First-principles data

Ni6CdSb (Fm-3m) / r2SCAN / volume: 12.5 A^3/atom
Ti4C3P (R-3m) / r2SCAN / volume: 11.4 A^3/atom
Cs2CdSnTe4 (I-42m) / r2SCAN+rVV10 / volume: 39.0 A^3/atom
weberite-type Na2ZnGaF7 / r2SCAN / volume: 12.4 A^3/atom
DyNiSn (Pnma) / r2SCAN / volume: 20.1 A^3/atom; vs experiment: volume 20.26 Å³/atom (diffraction)
Sr3Ga2O6 (R-3c) / r2SCAN / volume: 16.1 A^3/atom
HfTi6Sn4 (R-3m) / r2SCAN / volume: 19.4 A^3/atom
NbRh (P4/mmm) / r2SCAN / volume: 15.6 A^3/atom; vs experiment: volume 15.38 Å³/atom (diffraction)
Ta2CAs (P6_3/mmc) / r2SCAN / volume: 14.2 A^3/atom
Mn16O31Se (Cm) / HSE06 / volume: 9.4 A^3/atom
AgPtTe4 (P2/m) / r2SCAN / volume: 26.7 A^3/atom
Sr8Sb5I (I-4) / r2SCAN+rVV10 / volume: 35.6 A^3/atom